Computed values

| crystal | space group | case | method | volume [Å³ per atom] | lab value |
|---|---|---|---|---|---|
| TiAg3 | No. 123 | - | EAM (force field) | 17.4 | - |
| cubic BaF2 | - | at 10 GPa | PBE | 18.3 | BaF2 (Fm-3m) at ambient pressure: volume = 19.86 Å³/atom (diffraction) |
| zincblende BeTe | - | uniaxially strained by +0.5% along [111] | PBEsol | 22.1 | - |
| rocksalt RbI | - | - | PBEsol | 48.5 | volume = 49.21 Å³/atom (diffraction) |
| SrCd2Ga2 | No. 139 | - | PET-OMAD-S (machine-learned potential) | 22.7 | - |
| delta-AuSn | No. 194 | - | SevenNet-l3i5 (machine-learned potential) | 23.9 | volume = 22.35 Å³/atom (diffraction) |
| pyrite-type RuSe2 | - | at 6 GPa | PET-OMAD-S (machine-learned potential) | 16.6 | RuSe2 (Pa-3) at ambient pressure: volume = 17.41 Å³/atom (diffraction) |
| strontiofluorite (SrF2) | - | - | PBE | 16.7 | volume = 16.26 Å³/atom (diffraction) |
| B6As | R-3m | - | WC | 9.2 | - |
| antifluorite Rb2Se | - | under biaxial strain of +1.2% in the (001) plane | r2SCAN | 44.1 | unstrained Rb2Se (Fm-3m): volume = 42.97 Å³/atom (diffraction) |
| hexagonal WC | No. 187 | - | r2SCAN | 10.4 | volume = 10.38 Å³/atom (diffraction) |
| TaWN2 | Imm2 | - | SevenNet-0 (machine-learned potential) | 10.9 | - |
| ordered ZnS0.5Te0.5 | No. 160 | - | PBEsol | 23.5 | - |
| rutile MgF2 | - | at 6 GPa | PBE+D3(BJ) | 10.5 | MgF2 (P42/mnm) at ambient pressure: volume = 10.73 Å³/atom (diffraction) |
| LiAg2Al | Fm-3m | - | r2SCAN | 15.5 | volume = 15.74 Å³/atom (diffraction) |
| Ba2CuO2Cl | No. 166 | uniaxially strained by +1% along [0001] | PBEsol | 24.3 | unstrained Ba2CuO2Cl (R-3m): volume = 24.99 Å³/atom (diffraction) |
| zincblende CdS | No. 216 | under biaxial strain of +3% in the (001) plane | PET-OMAD-S (machine-learned potential) | 25.0 | unstrained CdS (F-43m): volume = 24.81 Å³/atom (diffraction) |
| Pb2CdTe3 | No. 164 | - | PET-OMAD-S (machine-learned potential) | 31.1 | - |
| NaLi3H4 | Pm-3m | - | PBEsol | 9.6 | - |
| beta-LiAl | Fd-3m | - | LDA | 15.3 | - |
| Zr2TiB6 | R-3m | - | PET-OMAD-S (machine-learned potential) | 9.6 | - |
| MgZnO2 | R-3m | - | LDA | 9.2 | - |
| hexagonal diamond Si | - | - | GFN1-xTB (tight binding) | 22.0 | Si (Fd-3m): volume = 20.02 Å³/atom (diffraction) |
| K2S | No. 225 | - | PBE | 34.6 | volume = 33.65 Å³/atom (diffraction) |